First-principles data

At the HSE06+BSE level, XeC2O4F2 (C2/m) (under 6 GPa pressure) shows an E_B of the lowest-lying direct exciton of 3.022 eV and an E_X (lowest bright state) of 2.827 eV.

At the HSE06+BSE level, C2ZnN2 (I-42d) shows an E_B of the lowest-lying direct exciton of 2.793 eV, an E_X (lowest bright state) of 4.784 eV and a refractive index at λ = 589 nm from the Bethe–Salpeter equation of 1.566. Measurements on C2ZnN2 (Pn-3m) find a refractive index of 1.47 (powder, at 589 nm, grain immersion in white light).

According to HSE06+BSE, AgLi2IrH6 (P-3m1) (+0.5% equibiaxial strain in (0001)) has an E_B of the lowest-lying direct exciton of 0.525 eV, an E_X (lowest bright state) of 3.270 eV and a refractive index at λ = 589 nm from the Bethe–Salpeter equation of 2.182.

At the G0W0+BSE level, Ca3Sn2O7 (I4/mmm) (on the lattice of Ca3V2O7) shows an E_B of the lowest-lying direct exciton of 0.752 eV, an E_X (lowest bright state) of 6.635 eV and a refractive index at λ = 589 nm from the Bethe–Salpeter equation of 1.851.

According to HSE06+BSE, krypton (P63/mmc) has an E_B of the lowest-lying direct exciton of 2.043 eV, an E_X (lowest bright state) of 6.606 eV and a refractive index at λ = 589 nm from the Bethe–Salpeter equation of 1.475. As measured, Kr (solid, Fm-3m) has an exciton binding energy of 1.5 eV (Frenkel exciton ground state) and a refractive index of 1.346 (at 546.1 nm, solid at the triple point).

At the HSE06+BSE level, MgHfSi2O7 (C2) shows an E_B of the lowest-lying direct exciton of 0.957 eV, an E_X (lowest bright state) of 5.800 eV, a power reflection coefficient at 589 nm of 8.551 % and a refractive index at a wavelength of 589 nm of 1.827.

At the G0W0+BSE level, BiNS2F6 (Cmmm) shows an E_B of the lowest-lying direct exciton of 3.059 eV and an E_X (lowest bright state) of 4.542 eV.

According to HSE06+BSE, LiCuSO4 (I-4) has an E_B of the lowest-lying direct exciton of 1.483 eV and a refractive index at λ = 589 nm from the Bethe–Salpeter equation of 1.690.

At the HSE06+BSE level, RbAs4N3O6 (P6/mmm) shows an E_B of the lowest-lying direct exciton of 1.325 eV, a power reflection coefficient at 589 nm of 11.24 % and a refractive index at a wavelength of 589 nm of 2.009.

According to HSE06+BSE, Rb2LaReN4 (I-4) (under 1 GPa pressure) (remark: doubtful) has an E_B of the lowest-lying direct exciton of 0.531 eV and an E_X (lowest bright state) of 2.532 eV.

According to G0W0+BSE, TlGaF6 (R-3) (+1.5% equibiaxial strain in (0001)) has an E_B of the lowest-lying direct exciton of 1.067 eV, an E_X (lowest bright state) of 5.992 eV and a refractive index at λ = 589 nm from the Bethe–Salpeter equation of 1.552.

According to HSE06+BSE, Sr2HfZrF12 (C222) has an E_B of the lowest-lying direct exciton of 2.504 eV, an E_X (lowest bright state) of 6.804 eV and a refractive index at λ = 589 nm from the Bethe–Salpeter equation of 1.607.

According to HSE06+BSE, HgClI (P21/m) has an E_B of the lowest-lying direct exciton of 0.558 eV.

At the HSE06+BSE level, C2H5NO2 (P31) (under 4 GPa pressure) shows an E_B of the lowest-lying direct exciton of 3.103 eV and a refractive index at λ = 589 nm from the Bethe–Salpeter equation of 1.719.

According to HSE06+BSE, Ba2LaNbO6 (C2/m) (remark: doubtful) has an E_B of the lowest-lying direct exciton of 0.835 eV, an E_X (lowest bright state) of 4.154 eV and a refractive index at λ = 589 nm from the Bethe–Salpeter equation of 2.167.

At the G0W0+BSE level, Sc2VAsO8 (Amm2) (+2.25% equibiaxial strain in (001)) shows an E_B of the lowest-lying direct exciton of 1.226 eV, an E_X (lowest bright state) of 4.477 eV, a power reflection coefficient at 589 nm of 11.08 % and a refractive index at a wavelength of 589 nm of 1.998.